compound & space group & case & method & volume [Å³/atom] & experimental value \\
\hline
ordered Sc₀.₅Ga₀.₅N & P3m1 & - & PBEsol & 12.7 & - \\
Ca3Ag3SbPAs & P-6 & +0.5% biaxial strain in the (0001) plane & SevenNet-0 (machine-learned potential) & 22.5 & - \\
SnS2 & Fd-3m & - & PBE & 24.4 & - \\
In₃P₂As & C222 & - & PBEsol+D3 & 26.3 & - \\
MgZn3S4 & R3m & - & PBEsol & 20.0 & - \\
GeSi₂C₃ & P3m1 & - & MACE-MPA-0 (machine-learned potential) & 11.1 & - \\
gamma-CuTi & P4/nmm & - & PBEsol & 13.8 & volume = 14.22 Å³/atom (diffraction) \\
AlGaCu₂Se₄ & I-4 & - & PBEsol & 21.4 & - \\
CoGe & Pnma & - & PBEsol & 12.7 & - \\
Ti₂Nb₂CN₃ & Cmmm & uniaxially strained by -2.25% along [001] & PET-OMat-S (machine-learned potential) & 10.5 & - \\
MoWS₂Te₂ & P-6m2 & +3% isotropic strain within the (0001) plane & PBE+D3(BJ) & 21.4 & - \\
NiPdRu₂Si₄ & Pm & - & SevenNet-0 (machine-learned potential) & 13.6 & - \\